Calculated properties

* Ga₅NP₂As₂ [#160]: r2SCAN+rVV10 (remark: doubtful: it includes the strain energy of another functional's geometry) formation energy -0.32 eV/atom
* purple plague (AuAl₂) [#225]: PBEsol density of states within about 0.2 eV of the Fermi level 0.303 states/eV per atom, mean Fermi velocity 10.88 10⁵ m/s
* GaCBr [P-3m1]: rev-vdW-DF2 calculated band gap 0.00 eV
* Pd: PBE volume 15.3 Å³/atom; vs measured: volume 14.71 Å³/atom (diffraction)
* GeBi4Te7 [P-3m1], at 6 GPa: rVV10 (remark: without LO-TO splitting) highest zone-center phonon frequency 159 cm-1
* Ga2Ir [P4/mmm]: LDA volume 16.9 Å³/atom; vs measured: Ga2Ir (Cmcm): volume 15.32 Å³/atom (diffraction)
* TiN: PBEsol density of states within about 0.2 eV of the Fermi level 0.390 states/eV per atom, mean Fermi velocity 7.528 10⁵ m/s
* ordered Nb₀.₂₅Ta₀.₇₅ [#65], keeping the NbW₃ lattice: r²SCAN mean distance to the nearest neighbour 2.768 Å, mean distance from the Ta site to its first shell of neighbours 2.914 Å
* PtAgCuNi [#47]: PET-OMat-S (machine-learned potential) (remark: without LO-TO splitting) highest zone-center phonon frequency 236 cm-1
* Sn3Si5 [R3m], -1% biaxial strain in the (0001) plane: PBE volume 25.6 Å³/atom
* CoNi3O4 [Cmmm], +1% uniaxial strain along [001]: r2SCAN+rVV10 net magnetic moment 1.12 μB/atom
* AgCrHfS₄ [#10], uniaxially strained by +1.6% along [100]: r²SCAN calculated band gap 0.70 eV
* Zr3Si3N8 [R3]: PET-OMat-S (machine-learned potential) volume 12.0 Å³/atom
* InScSe₃, nanosheet: LDA (remark: doubtful) ionization energy 6.06 eV
* Mg2Ge2N3Cl3 [R3]: PET-OMAD-S (machine-learned potential) volume 15.1 Å³/atom
* ordered ZnS₀.₅Se₀.₅ [#156], (0001) in-plane biaxial strain of -1.6%: r²SCAN lattice constant a 3.839 Å, lattice constant c 12.94 Å, density 4.862 g/cm³, mean distance to the nearest neighbour 2.359 Å, shortest distance from Se to its first shell of neighbours 2.402 Å, longest distance from Se to its first shell of neighbours 2.452 Å
* CuO [#64], (001) in-plane biaxial strain of +2.4%: r2SCAN+rVV10 density of states within about 0.2 eV of the Fermi level 0.633 states/eV per atom
* Cu₆GaSn [#25], (001) in-plane biaxial strain of +0.8%: PET-OMAD-S (machine-learned potential) energy relative to the unstrained cell 0.839 meV/atom, mean in-plane stress, positive in tension 1.314 GPa
* wurtzite InN [P63mc]: GFN1-xTB (tight binding) shear modulus (Hill average) 28.58 GPa, Young's modulus (Hill average) 76.28 GPa, elastic constant C11 118.8 GPa, elastic constant C12 56.96 GPa, elastic constant C13 52.33 GPa, elastic constant C33 130.9 GPa; vs measured: C12 104 GPa (wurtzite, 300 K); InN (P63mc): C11 225 GPa (film, grazing-incidence inelastic x-ray scattering), C13 108 GPa (film, grazing-incidence inelastic x-ray scattering), C33 265 GPa (film, grazing-incidence inelastic x-ray scattering)
* SnCl₄ [#215]: LDA bulk modulus 13 GPa
* K₂MgH₄ [#139], (001) in-plane biaxial strain of +1.2%: PBEsol (remark: without LO-TO splitting) highest zone-center phonon frequency 1135 cm-1
* InAlMgO₄ [#160]: HSE06+D4 calculated smallest direct gap 4.263 eV
* orthorhombic tridymite (SiO2) [C2221], -2% biaxial strain in the (001) plane: PBE (remark: doubtful) hole mass (harmonic mean over directions) 2.424 m_e
* TiSiO₄ [#65]: PBE mean electron effective mass 0.82 m_e